Calculations on W2MoS4Se2 (P3m1) (-1% uniaxial strain along [0001]) with GFN1-xTB (tight binding) yield a volume per atom of 17.6 Å³ per atom.

With DFT-PBEsol, we obtain for η-Fe5Si3 (-1.2% biaxial strain in the (0001) plane) a volume per atom of 10.8 Å³ per atom. Experimentally, unstrained Fe5Si3 (P63/mcm) has a volume of 11.58 Å³/atom (diffraction).

Calculations on NaAlSi (P4/nmm) (+1% biaxial strain in the (110) plane) with DFT-PBE yield a volume per atom of 21.2 Å³ per atom. As measured, unstrained NaAlSi (P4/nmm) has a volume of 21.03 Å³/atom (diffraction).

Calculations on the magnesium cadmium tin oxide Mg2CdSnO4 (P4mm) with rev-vdW-DF2 yield a volume per atom of 14.3 Å³ per atom.